First-principles data

GaAlNP (Pmm2, No. 25), (001) plane strained biaxially by +2%
functional: DFT (LDA)
remark: doubtful
density of states within about 0.2 eV of the Fermi level: 0.022 states/eV per atom

AuAlSe2 (P3m1), on the lattice of AuGaSe2
functional: DFT-PBE
computed band gap: 0.00 eV

TiNiSi4 (F222, No. 22)
functional: DFT-PBEsol
longest distance from Si to its first shell of neighbours: 2.690 Å

Al (Fm-3m)
functional: DFT-PBE
density of states within about 0.2 eV of the Fermi level: 0.388 states/eV per atom
shear modulus (Hill average): 35.95 GPa
Young's modulus (Hill average): 94.04 GPa
energy relative to the P63/mmc structure: -15.75 meV/atom
Poisson's ratio (Hill average): 0.308
longitudinal speed of sound in a polycrystal: 6.860 km/s
lab value: shear modulus = 25 GPa, Young's modulus = 70 GPa (bulk), Poisson's ratio = 0.35 (refined aluminium), longitudinal speed of sound = 6.42 km/s (polycrystal, 295 K)

Ta2VO6 (P42/mnm, No. 136), treated as non-magnetic
functional: DFT-PBEsol
lattice constant a: 4.802 Å
lattice constant c: 8.633 Å
density: 8.487 g/cm³
mean distance to the nearest neighbour: 1.992 Å
lab value: Ta2VO6 (P42/mnm): a = 4.667, c = 9.129 Å (diffraction)

bcc Mo
functional: DFT-r2SCAN
volume: 15.7 Å³/atom
lab value: volume = 15.59 Å³/atom (diffraction)

hcp Mg, under 6 GPa
functional: revTPSS
volume: 20.0 Å³/atom
lab value: Mg (P63/mmc) at ambient pressure: volume = 23.24 Å³/atom (diffraction)

zinc-blende InP (F-43m), -1.2% biaxial strain in the (110) plane
functional: GW (G₀W₀@PBE)
computed smallest direct gap: 0.993 eV
lab value: unstrained InP (zinc blende, F-43m): band gap = 1.34 eV (300 K)